First-principles data

Q: What does r2SCAN+D3 give for Be3I4Br2 (Pna21)?
A: The wavenumber of the strongest IR band is 400 cm⁻¹, the IR intensity of the strongest mode is 1512 km/mol per formula unit, the summed intensity of all IR-active modes per unit volume is 10.27 km/mol per Å³, the strongest IR peak intensity normalized to the sum of all IR intensities is 50 % and the ω_max(Γ) without LO-TO splitting is 550 cm⁻¹.

Task: estimate the r2SCAN+U result for Cr5O12 (P21/c).
Answer: heat of formation -1.8 eV per atom
Experimentally, Cr5O12 (Pbcn) has a formation enthalpy of -2888.9 kJ/mol (298 K).

Task: estimate the Boltzmann equation in the hybrid HSE06 result for CaCu2O4 (I41/a).
Answer: relative coherence contribution to the lattice thermal conductivity at 300 K (BTE, HSE06) 2.40 %, lattice thermal conductivity anisotropy κ_max/κ_min at 300 K (HSE06) 1.5, lowest principal lattice thermal conductivity κ_lat at T = 300 K with the HSE06 hybrid functional 12.82 W/(m·K), average frequency-normalised phonon broadening at 300 K at the HSE06 level 1.0 % and mean phonon thermal conductivity at 300 K from Boltzmann transport with the HSE06 hybrid functional 14.79 W/(m·K)

Task: estimate the HSE06 result for RbLiSi2Te3 (R3c).
Answer: calculated electronic band gap 1.9 eV

Task: estimate the r2SCAN+U result for Bi2NiO4 (P4/ncc).
Answer: energy relative to competing phases 72 meV/atom

Task: estimate the r2SCAN result for SrZn3Al2 (P6/mmm).
Answer: net magnetization 0.0 μ_B/atom

Q: What does r2SCAN give for ζ-V2O5 (C2/m)?
A: The atomic volume is 12 Å³/atom.
In the lab, V2O5 (Pmmn) shows a volume of 12.65 Å³/atom (diffraction).

Q: What does Boltzmann equation in PET-MAD, on a structure that the potential relaxed and DFT didn't give for LiNbO2 (P63/mmc) (temperature: 300, grain: 20)?
A: The relative coherence contribution to the lattice thermal conductivity at 300 K (BTE, machine-learned potential) is 1.27 %, the fraction of the scattering of heat-carrying phonons arising from four-phonon (4ph) processes at 300 K in a Boltzmann transport calculation with a machine learning interatomic potential (MLIP) is 12.7 %, the phonon mean-free-path at a normalised accumulated thermal conductivity of 0.5 at 300 K (Peierls–Boltzmann equation, ML interatomic potential) is 16.8 nm, the phonon thermal conductivity along a at 300 K from the BTE with MLIP force constants is 17.83 W/(m·K), the lattice thermal conductivity κ_b at 300 K from BTE calculations with an ML potential is 17.83 W/(m·K) and the phonon thermal conductivity along the c axis at 300 K from the BTE with an ML potential is 4.71 W/(m·K).

Task: estimate the r2SCAN result for C40 WAl2.
Answer: hyperbolic window width ΔE 0.00 eV, chroma 17, L* 72, color coordinate a* 5, CIE b* 16 and smallest principal plasma frequency ħω_p 2.69 eV

Task: estimate the HSE06 result for LiTiPdIn (F-43m).
Answer: calculated smallest valence-to-conduction band separation at the same k-point 1.38 eV

Task: estimate the r2SCAN+rVV10 result for Li2MgSn2Te4 (R-3m).
Answer: net magnetization 0.0 μ_B/atom

Q: What does r2SCAN give for Li6Mg2ZnSi3Te12 (I-4)?
A: The net magnetization is 0.0 μ_B/atom.

Q: What does HSE06 give for Ca2LaBiTe2 (P-3m1)?
A: The calculated electronic band gap is 0.7 eV.

Task: estimate the r2SCAN result for the (0001) surface of ZnAl10O16 (R3m).
Answer: surface energy 1.3 J m⁻²

Q: What does G0W0@r2SCAN give for 8H-silicon carbide?
A: The G0W0 Fermi surface complexity factor for holes is 1.8, the minimum directional hole effective mass (G₀W₀) is 1.14 mₑ, the hole mass m_h at the G_0W_0 level (max. over directions) is 1.40 mₑ, the assured Fermi surface complexity factor for holes from G0W0 is 1.8 and the assured DOS mass m_d* for holes from G₀W₀ is 1.79 mₑ.

Q: What does r2SCAN+rVV10 give for the (210) surface of Cs2InSbCl6 (Fm-3m) (remark: perhaps lowered by a distortion)?
A: The surface energy is 0.2 J m⁻².

Q: What does HSE06 give for BeSe (beryllium selenide) (P63mc)?
A: The calculated smallest valence-to-conduction band separation at the same k-point is 5.10 eV and the calculated band gap with SOC is 3.73 eV.
Measurements on BeSe (adamantine, F-43m) find a band gap of 4.3 eV (300 K). Measurements on BeSe (zincblende, F-43m) find a smallest direct gap of 5.5 eV (direct gap at zone centre).

Q: What does r2SCAN give for Ti4Ru3 (I4/mmm)?
A: The Fermi velocity (RMS average) is 4.27 10⁵ m/s, the a-axis plasma energy ħω_p is 4.40 eV, the plasma energy along the b direction is 4.40 eV and the c-axis plasma energy ħω_p is 2.78 eV.

Task: estimate the phonons alone in r2SCAN, at 300 K result for ScTi4C4O (I4/m) (spin-orbit: if heavy).
Answer: phonon-limited electrical resistivity at 300 K 16.35 μΩ cm and electron MFP at 300 K (r²SCAN, incl. SOC correction if any) 12.2 nm

Q: What does HSE06 give for Ca5Fe2N4 (P4/ncc)?
A: The calculated smallest valence-to-conduction band separation at the same k-point is 1.08 eV.

Q: What does r2SCAN give for Zr3Nb2Zn (P4mm)?
A: The atomic volume is 20 Å³/atom.

Task: estimate the r2SCAN+U result for Cu2V2O7 (copper(II) pyrovanadate) (Pnma).
Answer: maximum magnetic moment on an individual atom 0.72 μ_B, saturation magnetic polarisation J_s 0.00 T and lowest energy among non-FM spin configurations, referenced to FM -4 meV per magnetic atom
Experiment gives Cu2V2O7 (Fdd2) an ordered moment of 0.84 μB (for Cu, 5 K, neutron powder diffraction).

Q: What does vdW-DF-cx give for PtS2 (platinum(IV) sulfide) (P2/m)?
A: The crystal density is 7.11 g/cm3 and the energy relative to competing phases is 182 meV/atom.
In experiments on PtS2 (P-3m1), the density is 7.66 g/cm³ (298 K).

Task: estimate the r2SCAN result for FeAlN2 (P-4m2).
Answer: maximum magnetic moment on an individual atom 3.34 μ_B, saturation magnetic polarisation J_s 0.00 T and lowest energy among non-FM spin configurations, referenced to FM -627 meV per magnetic atom